Task: estimate the r²SCANh result for BaBeGe2S6 (space group C2).
Answer: mean atomic volume 26.7 A^3/atom

Task: estimate the r²SCAN result for Cs2CuO2 (space group P4_2/mbc).
Answer: mean atomic volume 23.2 A^3/atom
Measurements on Cs2CuO2 (I4/mmm) find a volume of 23.03 Å³/atom (diffraction).

Q: What does r²SCAN give for LuHf4N5 (space group R-3m)?
A: The mean atomic volume is 11.8 A^3/atom.

Q: What does r²SCAN give for TlAsO3 (space group R-3) (no spin)?
A: The mean atomic volume is 16.8 A^3/atom.

Task: estimate the GGA-PBE result for ThAgIn (space group P6_3mc).
Answer: mean atomic volume 26.9 A^3/atom

Task: estimate the r²SCAN+rVV10 result for BiInSe2 (space group R-3m).
Answer: mean atomic volume 28.5 A^3/atom

Task: estimate the r²SCAN result for ruarsite (RuAsS).
Answer: mean atomic volume 16.2 A^3/atom

Task: estimate the PBE0 result for lithium metasilicate (space group Cmc2_1).
Answer: mean atomic volume 9.8 A^3/atom
Measurements on Li2SiO3 (Cmc21) find a volume of 9.83 Å³/atom (298 K, diffraction).

Q: What does r²SCAN+U+rVV10 give for V2F7 (space group P2_1/c)?
A: The mean atomic volume is 13.0 A^3/atom.

Q: What does r²SCAN+rVV10 give for Pt3BrCl5 (space group C2/m)?
A: The mean atomic volume is 24.0 A^3/atom.

Task: estimate the r²SCAN result for VCrBeB2 (space group P42/mnm) (no spin).
Answer: mean atomic volume 8.5 A^3/atom

Q: What does GGA-PBE give for SnF4 (space group I4/mmm)?
A: The mean atomic volume is 15.3 A^3/atom.
Experiment gives it a volume of 13.01 Å³/atom (diffraction).

Task: estimate the r²SCAN+U result for Cs3Co2O5 (space group C2).
Answer: mean atomic volume 21.4 A^3/atom

Q: What does r²SCAN give for ThCu2P2 (space group P-3m1)?
A: The mean atomic volume is 18.1 A^3/atom.
In experiments on it, the volume is 18.18 Å³/atom (diffraction).

Task: estimate the r²SCAN+rVV10 result for Y2GeTe4 (space group R-3m).
Answer: mean atomic volume 32.3 A^3/atom

Q: What does r²SCAN+rVV10 give for Tl2PdBr5Cl (space group I4)?
A: The mean atomic volume is 28.5 A^3/atom.